First-principles data

LuScIn2N4 [Cm] by r2SCAN (remark: doubtful) -> directional harmonic mean hole mass ⟨1/m_h*⟩⁻¹ 0.606 m0
ordered Hf0.5Ti0.5N [Cm] by SevenNet-0 (machine-learned potential) -> transverse acoustic velocity v_T in polycrystalline form 3.354 km/s, Debye temperature Θ_D from the average sound velocity 507.3 K
Ti2WMoSi4 [Pm], biaxial ε_∥ = +2%, (001) plane by PBE -> longest Mo–X distance (X = first-shell neighbor) 2.644 angstrom, strain perpendicular to the (001) plane -1.767 %
Zn2SSe [P3m1], +2% biaxial strain in the (11-20) plane by Stillinger-Weber (force field) -> mean atomic volume 21.8 Å³ per atom
L12 Pd3Pt [Pm-3m], on the lattice of Pd3Fe by PBE -> calculated band gap 0.00 eV
ordered Cd0.5Hg0.5Se [P3m1], ε_[1-100] = -0.75%, uniaxial by Stillinger-Weber (force field) -> E_strained − E_unstrained 0.344 meV per atom, uniaxial stress σ (positive in tension) -0.519 GPa
CrMnSe2 [P-3m1], external pressure of 5 GPa by LDA (remark: not the ground state) -> calculated band gap 0.00 eV
TiMo [Cmmm], external pressure of 8 GPa by PBE -> mean atomic volume 15.3 Å³ per atom
La3Ga2Al2Cl [Cm], uniaxial ε_[010] = +1.6%, ε_⊥ = 0 by RPBE -> density of states within about 0.4 eV of the Fermi energy 0.421 states/eV per atom
ordered TiSi0.75Ge0.25 [P2/m], external pressure of 15 GPa by PBEsol -> mean atomic volume 13.2 Å³ per atom
MgBi2O6 [P4_2/mnm] by PBEsol -> E_f -1.35 eV per atom
Li2CaSi [Pm-3m] by TPSS (remark: doubtful: it includes the strain energy of another functional's geometry) -> E_f -0.08 eV per atom
In2Ga2Se3Te [P3m1], biaxial ε_∥ = +1%, (0001) plane by PBE+D3(BJ) -> lattice constant a 4.005 angstrom, c-axis lattice parameter 16.49 angstrom, density ρ 5.319 g/cm³, average nearest-neighbor distance 2.613 angstrom, shortest Te–X distance (X in the first shell) 2.795 angstrom, longest Te–X distance (X = first-shell neighbor) 2.795 angstrom
Sr4Ni3F14 [P-62m] by PBE+U -> mean atomic volume 13.9 Å³ per atom
ordered Sn0.75Ge0.25Se [Pm], biaxial ε_∥ = +1%, (001) plane by rev-vdW-DF2 -> directional harmonic mean hole mass ⟨1/m_h*⟩⁻¹ 0.366 m0, E_strained − E_unstrained 1.237 meV per atom, half-trace of the in-plane stress tensor (compression negative) 0.795 GPa
CuS (copper(II) sulfide) [P4_2/mmc], ε_[110] = +3%, uniaxial by PBE+D4 -> mean atomic volume 17.7 Å³ per atom [experimental value: unstrained CuS (P63/mmc): volume = 16.96 Å³/atom (295 K, diffraction)]